DFT results

PBE0@PBE run on Sr3CaAl6O13 (R3m) finished: calculated energy band gap = 5.8 eV
DFT (r2SCAN) run on Hf2TiN3 (C2/m), (100) slab, d_slab = 13.2 Å finished: calculated energy band gap = 0.0 eV
rev-vdW-DF2 run on 1T-TiSSe, sheet, 2L finished: calculated energy band gap = 0.0 eV
DFT-PBE run on chalcopyrite CuInSe2 (I-42d), (110) surface, 8.2 Å film finished: calculated energy band gap = 0.7 eV [expt.: bulk CuInSe2 (chalcopyrite, I-42d): band gap = 1.04 eV]
DFT-PBE run on AgPb (Pm-3m), (110) surface, 7.8 Å film finished: calculated energy band gap = 0.0 eV
HSE06@PBE run on Cs2RbSn3Br9 (P-3m1) finished: calculated energy band gap = 1.0 eV
vdW-DF-cx run on ordered Ba0.5Sr0.5O (R-3m), (11-20) slab, d_slab = 9.6 Å finished: calculated energy band gap = 1.7 eV
HSE06@PBE run on ordered SnS0.5Se1.5 (Pc) finished: calculated energy band gap = 1.4 eV
DFT-PBEsol run on silver aluminum telluride (P3m1), (11-20) slab, d_slab = 6.6 Å finished: calculated energy band gap = 0.5 eV [expt.: bulk AgAlTe2 (I-42d): band gap = 2.27 eV (300 K, room-temperature measurement quoted from Tell et al.)]
DFT-PBE run on Y2AlSnGe2, (100) film, roughly 10 angstroms thick, using the ordered phase's crystallographic axes, outermost yttrium atoms replaced by lutetium finished: calculated energy band gap = 0.0 eV
optB88-vdW run on TaSnS4 (P2/m) finished: calculated energy band gap = 0.0 eV
DFT (LDA) run on Al2CoCu (P4/mmm), (110) surface, 8.0 Å film finished: calculated energy band gap = 0.0 eV
HSE06@PBE run on SnO2 (I4/m) finished: calculated energy band gap = 3.2 eV [expt.: SnO2 (P42/mnm): band gap = 3.5 eV (n-type electrode)]
DFT-PBE run on CoPdNi2 (C2/m), (010) slab, d_slab = 5.2 Å finished: calculated energy band gap = 0.0 eV
r²SCAN0 run on MgBi2O6 (P4_2/mnm), (100) slab, d_slab = 4.9 Å finished: calculated energy band gap = 3.2 eV [expt.: MgBi2O6 (P42/mnm): band gap = 1.8 eV (approximate, n-type conducting)]
WC run on Mo3Te2Se4, sheet finished: calculated energy band gap = 1.4 eV
DFT-PBEsol run on Li4BaN2 (I4_1/amd) finished: calculated energy band gap = 0.7 eV
HSE06@PBE run on β-TaNO (P21/c), (001) surface, 7.7 Å film finished: calculated energy band gap = 3.2 eV [expt.: bulk TaNO (P21/c): band gap = 2.5 eV]
MS2 run on scheelite zirconium germanate, (001) slab, d_slab = 5.3 Å finished: calculated energy band gap = 4.0 eV
DFT-PBEsol run on ScAg2 (I4/mmm), (100) surface, 7.1 Å film finished: calculated energy band gap = 0.0 eV
HSE06@PBE run on ordered Ga0.6Al0.4P (Cm) finished: calculated energy band gap = 2.2 eV
DFT (LDA) run on HfPtS4, sheet finished: calculated energy band gap = 1.2 eV
DFT (r2SCAN) run on α-GeTe (R3m) finished: calculated energy band gap = 0.6 eV [expt.: optical gap = 0.8 eV (crystalline, approximate absorption edge, probably Burstein-shifted above the true gap)]
HSE06@PBE run on 2H-tungsten disulfide (P6_3/mmc) finished: calculated energy band gap = 1.5 eV [expt.: band gap = 1.35 eV (2H)]